{"formula": "Ag8SnSe6", "sg": "Pmn21, #31", "xc": "r2SCAN, corrected for spin-orbit coupling", "remark": "it relaxed far from the starting structure", "theoretical energy band gap [eV]": 0.35, "experiment": "band gap 0.82 eV"}
{"formula": "rhombohedral B4C", "sg": "R-3m", "xc": "HSEsol", "theoretical energy band gap [eV]": 2.48, "experiment": "band gap 2.0 eV (icosahedral)"}
{"formula": "Zn2MoO4(TeO3)", "sg": "P21, #4", "xc": "PBE0", "lattice constant a [Å]": 5.166, "length of lattice vector b [Å]": 8.617, "c lattice constant [Å]": 7.323, "β [deg]": 100.56}
{"formula": "Tl2S", "sg": "R3", "case": "on the r2SCAN+rVV10 structure", "xc": "DD-r2SCANH with spin-orbit coupling", "theoretical min. direct gap [eV]": 1.48, "experiment": "band gap 1.12 eV (anti-CdI2-type superstructure, optical absorption)"}
{"formula": "B2 TiNi", "xc": "r2SCAN+rVV10", "lattice constant a [Å]": 2.980, "experiment": "a = 3.015 Å (B2, 298 K)"}
{"formula": "beryl (Be3Al2Si6O18)", "xc": "SCAN", "bulk modulus K [GPa]": 188, "experiment": "bulk modulus 180 GPa (beryl, hexagonal, single crystal, single-crystal elasticity measurement)"}
{"formula": "HgCdSBr", "sg": "Cmmm, #65", "xc": "DFT-HSE06", "formation energy from the elements [eV/atom]": -0.33}
{"formula": "Ba2YInTe5", "sg": "Cmc21, #36", "xc": "PBE0", "theoretical energy band gap [eV]": 2.10, "experiment": "band gap 1.36 eV (powder, diffuse reflectance)"}